Computed values

- SSe3Si2 in #5: HSE06 calculated band gap Eg 3.48 eV
- Mo2W in #123: HISS calculated band gap Eg 0.00 eV
- Al3CoNiPtZr3 in #174: HSE06 calculated band gap Eg 0.00 eV
- elpasolite CLYC in #225: GW (G0W0@PBE) calculated band gap Eg 7.74 eV; vs experimental value: band gap = 7.5 eV (estimate from optical spectroscopy)
- Al2BaGa2 in #139, lattice fixed to that of BaAl2Sn2: HSE06 (remark: doubtful: it relaxed to a cell whose proportions differ from the given one's by over 8%) calculated band gap Eg 0.00 eV
- As2Lu6PSb3 in #12: OFR2 calculated band gap Eg 0.00 eV
- YVO4 in I41/amd: LDA+U calculated band gap Eg 3.09 eV; vs experimental value: optical gap = 4.0 eV (absorption edge, approximate)
- H6Li2OS3 in #8: HSE06+D3 calculated band gap Eg 4.82 eV
- Cd2GeLaSn in #107, lattice fixed to that of LaAg2SnGe: HSE06 calculated band gap Eg 0.00 eV
- C3HfNbTa in #107: HSE06 calculated band gap Eg 0.00 eV
- In2SSb2SeTe4 in #10: HSE06+D3(BJ) calculated band gap Eg 0.00 eV
- S3Se2TeZr3 in #146: HSE06+D3(BJ) calculated band gap Eg 0.73 eV
- Ca2Y4SO7 in R3m: GW (G0W0@r2SCAN) calculated band gap Eg 5.50 eV
- AsGeSe in #52, biaxial ε∥ = +3%, (001) plane: LDA calculated band gap Eg 1.09 eV
- MgSeTeZn in #160: PBEsol calculated band gap Eg 1.53 eV
- MoSiC2 in R3m: r2SCAN-L calculated band gap Eg 0.00 eV
- CCsFO3Sr in #187: SCAN+rVV10 calculated band gap Eg 4.72 eV
- O6Pt2Ti in #162: r²SCAN calculated band gap Eg 1.09 eV
- Mg2GeO4 in Imma: r²SCAN calculated band gap Eg 3.77 eV; vs experimental value: Mg2GeO4 (spinel, Fd-3m): optical gap = 5.1 eV (film, spectroscopic ellipsometry)
- LaO2ScSe2 in #41: HISS calculated band gap Eg 1.60 eV
- As4HgMgSn2 in #82: vdW-DF3-opt2 calculated band gap Eg 0.00 eV
- orthorhombic zinc germanium nitride in #33: HSE12s calculated band gap Eg 3.50 eV; vs experimental value: band gap = 3.3 eV (approximate value)
- wolframite-type scandium niobate: HSEsol+SOC calculated band gap Eg 5.10 eV; vs experimental value: band gap = 4.8 eV (monoclinic wolframite-type, powder, UV-vis diffuse reflectance)
- chromium tetraboride in #71, +1.6% equibiaxial strain in (001), other strain components zero: HSE06 calculated band gap Eg 0.00 eV
- sodium diselenide in #12: LC-ωPBE calculated band gap Eg 6.82 eV
- BeHgMg2Te4 in #160: r²SCAN calculated band gap Eg 1.30 eV
- 1T-platinum disulfide in #164, +3% equibiaxial strain in (10-10), other strain components zero: HSE06+D3 calculated band gap Eg 1.40 eV; vs experimental value: unstrained PtS2 (P-3m1): band gap = 0.7 eV (powder, quoted from Hulliger)
- Al2InP3 in #182, -3.6% equibiaxial strain in (10-10), other strain components zero: HSE06 calculated band gap Eg 0.00 eV
- Mg2O4Pd in #65: SCAN calculated band gap Eg 2.26 eV
- IrNiSn4 in #123: HISS calculated band gap Eg 0.00 eV
- A-type Y2O3 in P-3m1, +2.25% uniaxial strain along [1-100]: LDA calculated band gap Eg 4.12 eV; vs experimental value: unstrained Y2O3 (Ia-3): band gap = 5.5 eV
- Ag2Y in #139: optB88-vdW calculated band gap Eg 0.00 eV